{"formula": "Y2CoNi3Si4", "sg": "P-4m2", "xc": "r2SCAN", "V/N [Å³/atom]": 14.6}
{"formula": "Ca₁₁Zn₆Sb₁₂", "sg": "C2/m, No. 12", "xc": "r2SCAN+rVV10", "V/N [Å³/atom]": 27.1}
{"formula": "Ti₈Pt₃Ag", "sg": "P4/mmm, No. 123", "xc": "r2SCAN", "V/N [Å³/atom]": 16.2}
{"formula": "V₆PtGa", "sg": "Pm3̄, No. 200", "xc": "r2SCAN", "V/N [Å³/atom]": 13.7}
{"formula": "FePdSe4", "sg": "C2/m", "xc": "r2SCAN+rVV10", "V/N [Å³/atom]": 19.7}
{"formula": "BaSn₂Bi₃", "sg": "Pmmn, No. 59", "xc": "r2SCAN+rVV10", "V/N [Å³/atom]": 34.5}
{"formula": "ordered Cs₁.₅Li₀.₅CuBr₄", "sg": "P3̄m1, No. 164", "xc": "r2SCAN+rVV10", "V/N [Å³/atom]": 32.9}
{"formula": "CeIn2WO8", "sg": "Cmmm", "xc": "r2SCAN", "V/N [Å³/atom]": 13.1}
{"formula": "Ce₄CIBr₄", "sg": "C2/m, No. 12", "xc": "r2SCAN+U", "V/N [Å³/atom]": 31.6}
{"formula": "RbInO", "sg": "C2/m, No. 12", "xc": "r2SCAN+rVV10", "V/N [Å³/atom]": 24.4}
{"formula": "BaNi₄P₂", "sg": "R3̄m, No. 166", "xc": "r2SCAN", "V/N [Å³/atom]": 15.2}
{"formula": "BaPtAu₁₁", "sg": "C2/m, No. 12", "xc": "r2SCAN", "V/N [Å³/atom]": 19.5}
{"formula": "TiCo2Rh", "sg": "P4/mmm", "xc": "r2SCAN", "V/N [Å³/atom]": 12.7}
{"formula": "PuAu2Zn", "sg": "R-3m", "xc": "r2SCAN", "V/N [Å³/atom]": 20.8}
{"formula": "K3NiNp2O9", "sg": "P-3m1", "xc": "r2SCAN+U", "V/N [Å³/atom]": 14.0}
{"formula": "Ta₆NbRu₅", "sg": "Immm, No. 71", "xc": "r2SCAN", "V/N [Å³/atom]": 16.0}
{"formula": "Y₁₂InGa₆", "sg": "Im3̄, No. 204", "xc": "r2SCAN", "V/N [Å³/atom]": 27.2}
{"formula": "NaHoSe₂", "sg": "R3̄m, No. 166", "xc": "r2SCAN+rVV10", "V/N [Å³/atom]": 24.8}
{"formula": "BaCu3Si2", "sg": "C2/m", "xc": "r2SCAN", "V/N [Å³/atom]": 17.8}
{"formula": "NaMn₅Br₁₂", "sg": "C2/m, No. 12", "xc": "r2SCAN+U+rVV10", "V/N [Å³/atom]": 27.1}
{"formula": "Ti₂Pt₂AlSb", "sg": "I4̄2d, No. 122", "xc": "r2SCAN", "V/N [Å³/atom]": 18.8}
{"formula": "Ba₂Cd₂As₃", "sg": "C2/m, No. 12", "xc": "r2SCAN+rVV10", "V/N [Å³/atom]": 28.6, "expt.": "volume = 28.50 Å³/atom (170 K, diffraction)"}
{"formula": "Cs₂CuNbS₄", "sg": "Fddd, No. 70", "xc": "r2SCAN+rVV10", "V/N [Å³/atom]": 30.1}
{"formula": "Ca2BiInO6", "sg": "R-3", "xc": "r2SCAN", "V/N [Å³/atom]": 13.6}
{"formula": "Y₄Rh₃Ga", "sg": "Pmm2, No. 25", "xc": "r2SCAN", "V/N [Å³/atom]": 21.8}
{"formula": "AgRhO₂", "sg": "P6₃/mmc, No. 194", "xc": "r2SCAN", "V/N [Å³/atom]": 12.8}
{"formula": "KCaCrF6", "sg": "P-31c", "xc": "r2SCAN+U", "V/N [Å³/atom]": 16.6}
{"formula": "C₈H₁₂CuN₁₈O₆", "sg": "P1̄, No. 2", "xc": "r2SCAN+rVV10", "V/N [Å³/atom]": 9.5, "expt.": "volume = 9.85 Å³/atom (100 K, diffraction)"}
{"formula": "NaPb₂AcSe₄", "sg": "I4/mmm, No. 139", "xc": "r2SCAN+rVV10", "V/N [Å³/atom]": 29.3}
{"formula": "BaCoAuP", "sg": "P4/nmm, No. 129", "xc": "r2SCAN", "V/N [Å³/atom]": 21.4}
{"formula": "NiCu12Au3", "sg": "P4/mmm", "xc": "r2SCAN", "V/N [Å³/atom]": 12.5}
{"formula": "Ba₄Au₃Al", "sg": "Pmm2, No. 25", "xc": "r2SCAN", "V/N [Å³/atom]": 34.9}